DFT results

ordered Ta$_{0.5}$Nb$_{0.5}$N in P-6; DFT-PBEsol; density of states within about 0.4 eV of the Fermi level: 0.126 states/eV per atom
ordered TlZn$_{0.5}$Hg$_{0.5}$Br$_{3}$ in P4/mmm, at 4.5 GPa; AM05; volume: 28 Å³/atom
C in R-3m, (0001) biaxial strain, ε = -2%; DFT (LDA); lowest optical phonon at the zone centre (negative if imaginary): 23.19 cm⁻¹
HfV$_{2}$Nb$_{2}$N$_{5}$ in R3m; PET-MAD-S 1.6 (machine-learned potential); volume: 10 Å³/atom
ordered Ge$_{0.4375}$Si$_{0.5625}$ in Pm, (010) biaxial strain, ε = -2.4%; DFT-PBEsol; longest distance from Ge to its first shell of neighbours: 2.420 Å; strain normal to the (010) plane: 1.374 %
antifluorite Mg$_{2}$Sn, at 2 GPa; DFT-PBE; volume: 25 Å³/atom [experiment: Mg2Sn (Fm-3m) at ambient pressure: volume 25.80 Å³/atom (diffraction)]
La$_{2}$ScAlO$_{6}$ in P4/mmm; WC; theoretical smallest direct gap: 2.875 eV
ZnSiO$_{3}$ in R32, -2% uniaxial deformation along [0001]; DFT-PBEsol; volume: 9 Å³/atom [experiment: unstrained ZnSiO3 (C2/c): volume 11.05 Å³/atom (diffraction)]
TaSiC$_{2}$ in Pmm2; DFT (LDA); formation energy: 0.4 eV/atom
Sn$_{2}$Mo$_{2}$N$_{5}$F$_{5}$ in Pm, under +2.25% shear between [001] and [010]; PET-MAD-S 1.6 (machine-learned potential) (remark: doubtful: the cells may differ in a second way, such as a distortion that only some of them made, so their differences needn't come from the stated change); energy relative to the unstrained cell: -35.56 meV/atom; shear stress: 0.470 GPa
GeTe, free-standing 2D crystal; DFT-PBE; mean distance to the nearest neighbour: 2.732 Å; height between the outermost atoms: 3.038 Å; lattice constant a: 4.230 Å; lattice constant b: 4.370 Å; mean distance from the Te site to its 3 nearest neighbours: 2.825 Å
InGa$_{4}$AlSb$_{6}$ in Cm; DFT-PBE; formation energy: -0.1 eV/atom